Simulation summary

DFT (PBE) gives AsMgO₆Sb [No. 149] a volume of 11.3 Å^3/atom.
DFT (PBE) gives AuCsPt₂Te₄ [No. 65] a volume of 40.9 Å^3/atom.
DFT (r2SCAN) predicts that AlBaLi₄ [No. 166] has a volume of 26.6 Å^3/atom.
DFT (r2SCAN) predicts that Na2GeO3 [Cmc21] has a volume of 13.7 Å^3/atom. In the lab, it shows a volume of 13.78 Å³/atom (diffraction).